Computed values

We ran TM on MgYAu2 (space group Fm-3m) and found that its V/N is 20 Å^3/atom.
We ran r2SCAN+SOC on SrRuCoAs₂ (space group I4̄m2, no. 119) and found that its V/N is 19 Å^3/atom.
When Cr3Si-type Nb₃Rh is calculated with MS2, the V/N is 17 Å^3/atom. In the lab, it shows a volume of 16.73 Å³/atom (diffraction).
We ran HISS on anti-CdI2-type dititanium monoxide (space group P3̄m1, no. 164) (-1% uniaxial strain along [1-100]) and found that its V/N is 12 Å^3/atom.
We ran optPBE-vdW on tellurium(IV) oxide (space group C2, no. 5) and found that its V/N is 16 Å^3/atom. Measurements on TeO2 (P41212) find a volume of 14.66 Å³/atom (diffraction).
We ran HISS on InGa₂Al₃As₄Sb₂ (space group Cm, no. 8) (-3% uniaxial strain along [100]) and found that its V/N is 25 Å^3/atom.
When Cd₂Mg₃SSe₄ (space group R3m, no. 160) is calculated with DFT (r2SCAN), the V/N is 27 Å^3/atom.
We ran DFT (r2SCAN) on SrAlPt₂Ga₄ (space group Amm2, no. 38) and found that its V/N is 18 Å^3/atom.